{"formula": "1T-TaSe2", "xc": "r²SCAN+rVV10", "atomic volume [Å³/atom]": 22.1, "experiment": "TaSe2 (P63/mmc): volume 21.75 Å³/atom (diffraction)"}
{"formula": "vulcanite CuTe", "sg": "Pmmn, #59", "case": "(001) biaxial strain, ε = +3%", "xc": "r²SCAN+D3(BJ)", "longest Te–X distance (X = first-shell neighbor) [Å]": 2.664, "ε_⊥ (normal to the (001) plane) [%]": -3.245}